Calculated properties

- Pd4NiCuSn2 (space group Pmmm): SevenNet-0 (machine-learned potential) cell volume per atom 16 Å³ per atom
- ZnN4H8Cl2 (space group C2/m): PBEsol cell volume per atom 9 Å³ per atom [measured: volume = 9.44 Å³/atom (diffraction)]
- Ti8Ge (space group I4/mmm): PET-MAD-S 1.6 (machine-learned potential) cell volume per atom 17 Å³ per atom
- NbSn2Se6 (space group C2/m), at 1.5 GPa: rev-vdW-DF2 cell volume per atom 24 Å³ per atom
- MoAu5 (space group P-62m): EAM (force field) cell volume per atom 17 Å³ per atom
- CrCo2PtN (space group P4/mmm): r²SCAN (remark: doubtful) cell volume per atom 11 Å³ per atom
- MgKCl3 (space group R-3): HSE06 cell volume per atom 27 Å³ per atom
- Ti3SiGe (space group Cmcm): optPBE-vdW cell volume per atom 17 Å³ per atom
- Ti2TaVN2 (space group P4mm): MS1 cell volume per atom 12 Å³ per atom
- FePTe (space group P21/c): HSE06 cell volume per atom 16 Å³ per atom
- LaSc4Ga5 (space group P4/mmm): BEEF-vdW cell volume per atom 20 Å³ per atom
- ZrTiPt10 (space group C2/m): r²SCAN cell volume per atom 16 Å³ per atom